Computed values

Al2 In1 N1 P2 (P3m1, no. 156) by DFT (PBEsol) → Hill-averaged shear modulus GH 44.68 GPa, isotropic Young's modulus in the Voigt–Reuss–Hill (VRH) scheme 116.0 GPa, elastic modulus C11 164.7 GPa, elastic modulus C12 63.52 GPa, elastic modulus C13 54.12 GPa, elastic modulus C33 192.2 GPa
MgZn5S4Se2 (P3m1), +1% biaxial strain in the (0001) plane by r2SCAN meta-GGA (remark: without LO-TO splitting) → highest-frequency Γ mode without LO–TO splitting 388 cm⁻¹
Ag2 Au1 F6 K3 (C2/m, no. 12) by r²SCAN+D3(BJ)-ATM → ΔEf -1.95 eV atom⁻¹
Hg1 Zr5 (P4/mmm, no. 123) by HISS → cell volume per atom 23.1 A^3/atom
Al3 B1 In1 N5 (R3m, no. 160) by r2SCAN meta-GGA → cell volume per atom 10.5 A^3/atom
Ga2 Ta1 Ti4 V1 (I4/mmm, no. 139) by DFT (PBEsol) → S-wave velocity of the polycrystalline material 2.529 km s⁻¹, Debye temperature derived from elastic moduli 339.8 K
Be1 Li1 P1 (R-3m, no. 166) by DFT (PBEsol) → hole effective mass (harmonic mean over directions) 0.335 m₀, Hill-averaged shear modulus GH 54.77 GPa, isotropic Young's modulus in the Voigt–Reuss–Hill (VRH) scheme 129.7 GPa, elastic modulus C11 165.7 GPa, elastic modulus C12 34.50 GPa
TaRh (P4/mmm) by r2SCAN meta-GGA → elastic modulus C13 190.2 GPa, elastic modulus C33 418.8 GPa, elastic modulus C44 114.6 GPa, ν (Hill average) 0.347, aggregate compressional wave velocity VP 4.980 km s⁻¹, S-wave velocity of the polycrystalline material 2.410 km s⁻¹
WNiSi2 (Cm) by MACE-MPA-0 (machine-learned potential) → lowest optical phonon frequency at Γ (imaginary shown as negative) 108.5 cm⁻¹
CdZn3S4 (R3m) by DFT (PBEsol) → lowest optical phonon frequency at Γ (imaginary shown as negative) 41.24 cm⁻¹, average high-frequency dielectric constant 6.168, directionally averaged long-wavelength refractive index 2.484, birefringence Δn (ne − no) 0.042
Al2 H6 Ra1 (R3m, no. 160) by PET-MAD-S 1.6 (machine-learned potential) → cell volume per atom 19.0 A^3/atom
Sr2AgCd (Amm2), on the lattice of Sr2AgZn by HSE06 hybrid DFT → density of states within about 0.2 eV of the Fermi energy 0.612 states/eV per atom, average band velocity magnitude at EF 4.981 10⁵ m/s
Sr3VBiO8 (R3m) by HSE06 hybrid DFT → lowest optical phonon frequency at Γ (imaginary shown as negative) -165.5 cm⁻¹
Ba2 O6 Se1 Zn1 (Fm-3m, no. 225) by HSE06 hybrid DFT → cell length a 7.959 Å, mass per unit volume 6.786 g/cm3, mean nearest-neighbor separation 2.052 Å, average distance from Ba to its 12 nearest neighbors 2.819 Å
As2 Cd1 Li2 Zn1 (R3m, no. 160) by rSCAN (remark: doubtful: it includes the strain energy of another functional's geometry) → ΔEf -0.58 eV atom⁻¹
gallium vanadate (I-4, no. 82) by DFT (PBEsol) → cell length a 5.507 Å, unit-cell parameter c 8.072 Å, mass per unit volume 2.505 g/cm3, mean nearest-neighbor separation 1.724 Å
Cu1 Mo2 Ru1 (Cmmm, no. 65) by r²SCAN+D3(BJ) → ΔEf 0.16 eV atom⁻¹
Al1 Sn1 Zr6 (P-6m2, no. 187) by r2SCAN meta-GGA → cell volume per atom 21.7 A^3/atom
delafossite cuprous aluminate (R-3m, no. 166), (10-10)-plane biaxial strain: +1.5% by r2SCAN meta-GGA (remark: without LO-TO splitting) → highest-frequency Γ mode without LO–TO splitting 745 cm⁻¹; vs measured: unstrained CuAlO2 (rhombohedral delafossite, R-3m): highest zone-centre phonon = 767.2 cm⁻¹ (Raman spectroscopy)
MgGeP2 (I-42d) by r2SCAN meta-GGA → ΔEf -0.40 eV atom⁻¹
CoPdAgIn (Pmmm), +3% shear strain between [001] and [010] by DFT-LDA (remark: doubtful: it relaxed to a cell whose proportions differ from the given one's by over 8%) → net magnetization 0.21 Bohr magnetons per atom
Cd4 S3 Se2 Sr1 (Immm, no. 71) by DFT (PBEsol) → Debye temperature derived from elastic moduli 272.6 K
Ba1 Li1 N1 (Pnma, no. 62) by HSE06 hybrid DFT → calculated Eg^dir 1.243 eV
Ba1 In1 Sb1 (P3m1, no. 156) by AK13 (remark: doubtful) → average high-frequency dielectric constant 15.25, directionally averaged long-wavelength refractive index 3.905